Simulation summary

## Ti2RuMoN2 in Imm2
hybrid DFT (HSE06) results
calculated band gap: 0.00 eV

## CsRbH2Se2 in P1
DFT (r2SCAN) results
highest zone-centre vibration of the computed cell: 2370 cm⁻¹
energy of mixing from CsHSe and RbHSe in the P-1 structure: 7.043 meV/atom

## MgZnGe2As4 in I-4
HISS results
volume: 23.3 Å³/atom

## ordered Mg0.75Zn0.25O in Pm-3m, +2% (001) biaxial strain, out-of-plane dimension fixed
DFT-PBEsol results
energy relative to the unstrained cell: 8.170 meV/atom
mean in-plane stress, positive in tension: 6.941 GPa

## MoGe in P4/nmm
DFT (r2SCAN) results
lowest optical phonon at the zone centre (negative if imaginary): 163.8 cm⁻¹
resistivity from phonons at 300 K (in the basal plane): 17.03 μΩ cm
resistivity from phonons at 300 K (along c): 26.20 μΩ cm
electron-phonon coupling constant λ: 0.209
electrons' mean free path at 300 K: 12.20 nm

## Ag2ZnGeS4 in Pc
DFT-PBEsol results
energy of formation: -0.40 eV/atom
expt.: Ag2ZnGeS4 (phase not stated): formation enthalpy = -449.2 kJ/mol, or -0.582 eV/atom (298.15 K, from equilibrium with GeS, GeS2 and ZnS, extrapolated from about 500 K, EMF of galvanic cells)

## KBSiS4 in I-4
hybrid DFT (HSE06) results
calculated smallest direct gap: 4.685 eV

## BaZnO2 in Cmcm
DFT (r2SCAN) results
energy of formation: -2.26 eV/atom

## BaPb3Se4 in Cmmm
DFT (LDA) results
remark: doubtful
mean electron mass: 0.13 m_e

## TiPdSi2 in Pmn21
DFT (r2SCAN) results
phonon-limited resistivity at 300 K: 109.9 μΩ cm

## F in Cmce, at 2 GPa
DFT (LDA) results
lowest optical phonon at the zone centre (negative if imaginary): 59.63 cm⁻¹

## B3N2P in C222, pressure: 6 GPa
hybrid DFT (HSE06) results
calculated band gap: 2.38 eV

## Mg3La in P63/mmc
hybrid DFT (HSE06) results
density of states within about 0.2 eV of the Fermi level: 0.879 states/eV per atom

## In2Ga2PSbN2 in Pm
r2SCAN+SOC results
density of states within about 0.4 eV of the Fermi level: 0.099 states/eV per atom

## NbCuZn2 in P4/mmm
hybrid DFT (HSE06) results
volume: 14.5 Å³/atom

## WHfS4 in P-6m2
rVV10 results
volume: 20.4 Å³/atom

## ScAgSe2 in R3m, -1.5% uniaxial deformation along [0001]
DFT (r2SCAN) results
remark: without LO-TO splitting
top optical phonon: 279 cm-1

## Au in I4/mmm
N12 results
density of states within about 0.4 eV of the Fermi level: 0.277 states/eV per atom
Drude plasma energy (mean over directions): 9.092 eV
resistivity times mean free path, ρλ (mean over directions): 8.431 10⁻¹⁶ Ω m²
expt.: Au (Fm-3m): plasma energy = 8.83 eV (optical constants)

## TiRhCuGa in F-43m, at the lattice parameters of TiRhCuSn
MACE-MPA-0 (machine-learned potential) results
lowest optical phonon at the zone centre (negative if imaginary): 70.36 cm⁻¹

## CuIn2PSe2 in I-4m2
DFT-PBEsol results
volume: 24.5 Å³/atom

## wurtzite ZnTe in P63mc, +3.38% shear strain between [0001] and [1-100]
DFT (r2SCAN) results
mean lattice thermal conductivity at 300 K: 14.79 W/(m K)
lattice thermal conductivity across the c axis at 300 K: 15.04 W/(m K)
lattice thermal conductivity along the c axis at 300 K: 14.29 W/(m K)
mean lattice thermal conductivity at 300 K with a single isotope of each element: 15.32 W/(m K)
expt.: unstrained ZnTe (F-43m): thermal conductivity = 18 W/(m K) (300 K), thermal conductivity = 0.18 W/(cm K) (300 K, lattice part)

## wurtzite MgO
hybrid DFT (HSE06) results
calculated band gap: 5.17 eV
expt.: MgO (magnesia, Fm-3m): band gap = 7.8 eV

## Pt2Ni2CuRu3 in Fmmm, (001) plane strained biaxially by -2%
hybrid DFT (HSE06) results
density of states within about 0.2 eV of the Fermi level: 0.673 states/eV per atom
energy relative to the unstrained cell: 12.69 meV/atom
mean in-plane stress, positive in tension: -8.416 GPa

## MgHg2Te3 in Cmc21
MVS results
mean electron mass: 0.16 m_e

## ordered TiGe0.25Si1.75 in P4mm
DFT-PBEsol results
density of states within about 0.4 eV of the Fermi level: 0.792 states/eV per atom

## Ba4N2HCl in R-3m
PET-MAD-S 1.6 (machine-learned potential) results
energy of formation: -1.17 eV/atom

## KAgTl2O2 in Cm, at the lattice parameters of KNaTl2O2
DD-RSH-CAM results
calculated smallest direct gap: 2.312 eV

## B2 CoSi, -0.5% uniaxial deformation along [001]
hybrid DFT (HSE06) results
lowest optical phonon at the zone centre (negative if imaginary): 277.0 cm⁻¹

## SrPdCu2 in R-3m, on the lattice of SrAgCu2
DFT (r2SCAN) results
resistivity from phonons at 300 K (in the basal plane): 6.600 μΩ cm
resistivity from phonons at 300 K (along c): 30.61 μΩ cm
electron-phonon coupling constant λ: 0.272
electrons' mean free path at 300 K: 14.10 nm

## beta-Ga2O3 in C2/m, (010) plane strained biaxially by +1.5%
DFT-PBEsol results
calculated smallest direct gap: 2.093 eV
expt.: unstrained Ga2O3 (β, C2/m): smallest direct gap = 4.9 eV (ARPES)

## InCrO2 in R-3m, +1% biaxial strain in the (11-20) plane
DFT-PBEsol results
volume: 12.8 Å³/atom

## Ba5SSe4 in Immm
hybrid DFT (HSE06) results
calculated band gap: 2.86 eV